{"compound": "Bi2SeTe2", "system": "sheet", "method": "DFT-LDA", "computed band gap Eg [eV]": 0.86}
{"compound": "AgAlTe2", "space_group": "Pm", "method": "DFT (PBE)", "computed band gap Eg [eV]": 0.00, "measured": "AgAlTe2 (I-42d): band gap = 2.3 eV"}
{"compound": "TiNbNi4Al2", "space_group": "P4/mmm", "method": "revTPSS", "computed band gap Eg [eV]": 0.00}
{"compound": "PdSb2", "space_group": "C2/c", "system": "biaxially strained by -3.6% in the (001) plane", "method": "DFT (PBE)", "remark": "doubtful: so small a gap may close between the k-points", "computed band gap Eg [eV]": 0.03, "measured": "unstrained PdSb2 (Pa-3): band gap = 0 eV (a metal, no gap)"}
{"compound": "InCo3BiS2", "space_group": "R-3m", "system": "biaxially strained by -1.5% in the (0001) plane", "method": "DFT (PBEsol)", "computed band gap Eg [eV]": 0.00}
{"compound": "ordered Ga0.75Al0.25P", "space_group": "Amm2", "system": "under 1.5 GPa pressure", "method": "HSE06@PBE", "computed band gap Eg [eV]": 2.24}
{"compound": "ordered In0.5Al0.5N", "space_group": "P-4m2", "method": "DFT (PBE)", "computed band gap Eg [eV]": 1.03, "measured": "In0.5Al0.5N (alloy, wurtzite, P63mc): optical gap = 2.56 eV (film, sputtered on sapphire, degenerate n-type 10^20-10^21 cm-3, Burstein-Moss shifted)"}
{"compound": "rock-salt RbH", "method": "rSCAN", "computed band gap Eg [eV]": 3.20, "measured": "band gap = 4.91 eV (powder, optical transmission)"}
{"compound": "cubic Cs3AlF6", "system": "[110] axis strained by +1%, remaining dimensions unchanged", "method": "PBE0@PBE", "computed band gap Eg [eV]": 9.51}
{"compound": "ordered Ge0.5Sn2.5N4", "space_group": "Pm", "system": "under +1.5% shear between [001] and [010]", "method": "PBE+D3(BJ)", "remark": "doubtful: the cell may not be fully relaxed", "computed band gap Eg [eV]": 0.16}
{"compound": "Sr2CaZr3O9", "space_group": "Cmmm", "method": "DFT-LDA", "computed band gap Eg [eV]": 3.25}
{"compound": "vacancy-ordered double perovskite Rb2SnBr6", "method": "RPBE", "computed band gap Eg [eV]": 1.49}
{"compound": "zinc-blende GaP", "space_group": "F-43m", "method": "DFT (PBE)", "computed band gap Eg [eV]": 1.59, "measured": "band gap = 2.26 eV (approximate)"}
{"compound": "InGaAlSb3", "space_group": "Imm2", "method": "HSE06@PBE", "computed band gap Eg [eV]": 0.84}
{"compound": "orthorhombic Ca2Si", "system": "-3% [010] uniaxial strain", "method": "HSE06@PBE", "computed band gap Eg [eV]": 0.90, "measured": "unstrained Ca2Si (Pnma): band gap = 0.9 eV (298 K, from conductivity slope or optical absorption edge, not stated which)"}
{"compound": "ordered SnCd0.5Hg0.5Te2", "space_group": "Cm", "method": "hybrid DFT (HSE06)", "computed band gap Eg [eV]": 0.73}
{"compound": "InScO3", "space_group": "R-3c", "method": "hybrid DFT (HSE06)", "computed band gap Eg [eV]": 3.53}
{"compound": "YNbCoZn", "space_group": "Amm2", "method": "DFT (PBE)", "computed band gap Eg [eV]": 0.00}
{"compound": "Ti3MoCN", "space_group": "Imm2", "method": "AM05", "computed band gap Eg [eV]": 0.00}
{"compound": "Sn2Sb2Se5", "space_group": "Cm", "system": "-3% [100] uniaxial strain", "method": "WC", "computed band gap Eg [eV]": 0.00}
{"compound": "wurtzite AlAs", "method": "DFT (PBEsol)", "computed band gap Eg [eV]": 1.60, "measured": "AlAs (phase not stated): band gap = 2.22 eV (77 K, indirect)"}
{"compound": "TiO2", "space_group": "P6222", "system": "+1.5% shear strain between [1-100] and [11-20]", "method": "hybrid DFT (HSE06)", "computed band gap Eg [eV]": 5.07, "measured": "unstrained TiO2 (tetragonal): band gap = 3.05 eV"}
{"compound": "PbHfN2", "space_group": "P3m1", "method": "hybrid DFT (HSE06)", "computed band gap Eg [eV]": 1.75}
{"compound": "SnPt2Te6", "space_group": "P-3m1", "method": "DFT (PBE)", "computed band gap Eg [eV]": 0.00}